Simulation summary

According to DFT (r2SCAN), BeO (P42/mnm) (-1% uniaxial strain along [100]) has a V/N of 7 Å3/atom. In the lab, unstrained BeO (P42/mnm) shows a volume of 6.97 Å³/atom (diffraction).
At the PET-MAD-S 1.6+D3(BJ) (machine-learned potential) level, Sr2MgH6 (P-3m1, no. 164) (under uniaxial strain of -1% in the [11-20] direction) shows a V/N of 12 Å3/atom.
According to DFT (r2SCAN), MAX-phase V2GaC (under uniaxial strain of -1% in the [1-100] direction) has a V/N of 12 Å3/atom.
According to MACE-MPA-0 (machine-learned potential), Sr3BiO6 (R-3, no. 148) has a V/N of 17 Å3/atom.
At the DFT (PBEsol) level, MgAl10O16 (R3m) shows a V/N of 9 Å3/atom.
According to GFN1-xTB (tight binding), Pt (under uniaxial strain of -2.4% in the [001] direction) has a V/N of 17 Å3/atom. In experiments on unstrained Pt (Fm-3m), the volume is 15.09 Å³/atom (diffraction).
At the revTPSS level, NbCoNiAl (F-43m, no. 216) (-0.5% biaxial strain parallel to (001)) shows a V/N of 13 Å3/atom.
According to r2SCAN+rVV10, La3Se4 (R-3m, no. 166) has a V/N of 31 Å3/atom. Measurements on La3Se4 (I-43d) find a volume of 26.45 Å³/atom (diffraction).
According to DFT (PBEsol), CuTiNS (R-3m) has a V/N of 12 Å3/atom.
According to DFT (r2SCAN), PdIn2 (I4/mcm) has a V/N of 20 Å3/atom.
According to EAM (force field), Fe2Pt5Ni3 (C2/m, no. 12) (under uniaxial strain of -1% in the [010] direction) has a V/N of 13 Å3/atom.
According to SevenNet-0 (machine-learned potential), Cu3Pd3In2SnSb (Pm, no. 6) (+0.5% biaxial strain parallel to (001)) has a V/N of 18 Å3/atom.
At the rVV10 level, HfSb (P6_3/mmc, no. 194) shows a V/N of 25 Å3/atom.
At the DFT (PBEsol) level, NbSi2O6 (P-31m, no. 162) (under uniaxial strain of -0.75% in the [0001] direction) shows a V/N of 9 Å3/atom.
At the mBEEF level, Na3NiO2 (P42/mnm) shows a V/N of 15 Å3/atom.
At the hybrid DFT (HSE06) level, AgCd2AlTe4 (I-42m, no. 121) shows a V/N of 33 Å3/atom.